[PBEsol] ordered PbZr0.5Ti0.5O3 in Pmm2, No. 25, under biaxial strain of +1% in the (010) plane: lattice constant a = 4.048 Å, b-axis length = 7.878 Å, c-axis length = 4.308 Å, density ρ = 7.850 g/cm³, average nearest-neighbor distance = 2.034 Å, min. Pb–1NN distance = 2.470 Å
[SevenNet-0 (machine-learned potential)] Nd2FeO4 (neodymium iron oxide) in I4/mmm, No. 139: frequency of the lowest Γ-point optical mode (negative values denote imaginary frequencies) = 101.7 cm^-1
[LDA] ordered Cd0.5Zn0.5S0.5Se0.5 in P3m1, No. 156: V/N = 22.8 Å3/atom
[PBEsol] orthorhombic BaI2, under biaxial strain of +4.5% in the (001) plane: E_strain = 19.60 meV/atom, mean in-plane normal stress in the tension-positive convention = 1.625 GPa
[r2SCAN] Mo2O3S3 in C2/m (remark: doubtful: the average over energy may be far from the value at the Fermi level itself, and can even change the other way): D(E) averaged from about 0.2 eV below to about 0.2 eV above EF = 0.318 states/eV per atom
[PBEsol] SrZrPt2Bi2 in R3m, +1.5% biaxial strain in the (0001) plane: lattice constant a = 4.741 Å, c-axis length = 23.57 Å, density ρ = 10.72 g/cm³, average nearest-neighbor distance = 2.774 Å, min. Sr–1NN distance = 3.062 Å, longest Sr bond length in the first coordination shell = 3.416 Å
[PBE] ZnIn2SiO6 in R-3, No. 148, under biaxial strain of +2% in the (0001) plane (remark: doubtful): harmonic average of the effective mass of holes over crystal directions = 2.117 m_e
[PBE] ordered Ta0.875Nb0.125C in C2/m, No. 12: V/N = 11.2 Å3/atom
[PBEsol] ordered Sn0.5Ge0.25Si0.25O2 in Cmmm, No. 65, under biaxial strain of -0.5% in the (010) plane: V/N = 10.3 Å3/atom
[rev-vdW-DF2] ScGe2SbS5 in P3m1, No. 156, under biaxial strain of -1% in the (0001) plane (remark: doubtful): harmonic average of the effective mass of holes over crystal directions = 1.252 m_e
[PBE] GeSi2C3 in P63mc, No. 186: lattice constant a = 3.148 Å, c-axis length = 15.45 Å, density ρ = 4.128 g/cm³, average nearest-neighbor distance = 1.906 Å, min. Si–1NN distance = 1.883 Å, longest Si bond length in the first coordination shell = 1.919 Å
[PBE] ordered In0.25Ga0.75N in P3m1, No. 156: conduction-band effective mass = 0.10 m_e
[r2SCAN] FeZnTe2 (iron zinc telluride) in R3m, No. 160 (remark: not the ground state): calculated Eg = 0.00 eV
[PBE] NbSbO5 in Cc, -1.6% biaxial strain in the (001) plane: V/N = 12.0 Å3/atom
[PBEsol] AgNi2Al intermetallic in F-43m, No. 216: lattice constant a = 5.879 Å, density ρ = 8.245 g/cm³, average nearest-neighbor distance = 2.546 Å, min. Ni–1NN distance = 2.546 Å, longest Ni bond length in the first coordination shell = 2.546 Å
[MACE-MPA-0+D3(BJ) (machine-learned potential)] trigonal K2GeF6, uniaxially strained by -1% along [0001]: V/N = 14.3 Å3/atom [lab value: unstrained K2GeF6 (P-3m1): volume = 14.13 Å³/atom (diffraction)]
[PBE] La7Ni3 intermetallic in P63mc, No. 186, under biaxial strain of +2% in the (10-10) plane: V/N = 29.3 Å3/atom [lab value: unstrained La7Ni3 (P63mc): volume = 28.83 Å³/atom (diffraction)]
[PET-OMAD-S (machine-learned potential)] ordered TiTa0.5Nb0.5SiGe in Pmm2, No. 25, under biaxial strain of +2% in the (010) plane: E_strain = 10.82 meV/atom, mean in-plane normal stress in the tension-positive convention = 5.333 GPa
[PBE] Ga7P4As2Sb in R3m, +0.75% uniaxial strain along [0001]: V/N = 23.0 Å3/atom
[PBE0@PBE] AlB3N4 in Pm, +1.8% shear strain between [100] and [010]: calculated Eg = 4.92 eV
[PET-OMat-S (machine-learned potential)] CaCdFe4O8 (calcium cadmium iron oxide) in R3m, No. 160: arithmetic mean of the Voigt and Reuss shear moduli = 48.15 GPa, Hill Young's modulus EH = 129.2 GPa, elastic constant C11 = 206.7 GPa, elastic constant C12 = 104.0 GPa, elastic constant C13 = 94.02 GPa, elastic constant C33 = 224.2 GPa
[r2SCAN] AsSb3 in Cm, No. 8: calculated Eg = 0.00 eV
[LDA] Co3Ni3Sn4S4 (cobalt nickel tin sulfide) in Cm, No. 8, under biaxial strain of +1.6% in the (001) plane, other dimensions fixed: D(E) averaged from about 0.4 eV below to about 0.4 eV above EF = 0.667 states/eV per atom
[LDA] Zn4ZrP2Sb2 in P4/mmm, No. 123: V/N = 20.4 Å3/atom